Simulation summary

| Compound | Space group | System | Functional | Remark | Volume [Å^3/atom] | experimental value |
|---|---|---|---|---|---|---|
| Ti4ZrRh | No. 123 | - | r2SCAN+SOC | - | 17.3 | - |
| Sc5AgSe8 | No. 216 | - | DFT-LDA | - | 23.9 | - |
| ordered PtSi0.75Ge0.25 | No. 6 | ε_[001] = -2%, uniaxial | PET-MAD-S 1.6 (machine-learned potential) | - | 15.4 | - |
| RuGe2 | No. 12 | ε_[100] = -1%, uniaxial | GGA-PBEsol | - | 15.2 | - |
| Ge2Sn2TeSSe2 | Cm | - | SevenNet-0 (machine-learned potential) | doubtful: it relaxed to a cell whose proportions differ from the given one's by over 8% | 27.8 | - |
| SrSnN2O8 | No. 12 | - | r2SCAN+D3(BJ)-ATM | - | 11.6 | - |
| CaSn3Se4 | No. 65 | - | GGA-PBEsol | - | 26.4 | - |
| LaFe2Ge | R-3m | - | HSE | - | 20.7 | - |
| TaNbNi | No. 46 | - | HSE | - | 15.4 | - |
| InGaTe2 | P4/mmm | at 6 GPa | MACE-MPA-0 (machine-learned potential) | - | 25.7 | - |
| tellurium (Te) | No. 152 | pressure: 1 GPa | r²SCAN | - | 34.1 | Te (P3121) at ambient pressure: volume = 33.94 Å³/atom (diffraction) |
| TiMoSi4C6 | No. 25 | - | DFT-LDA | - | 11.0 | - |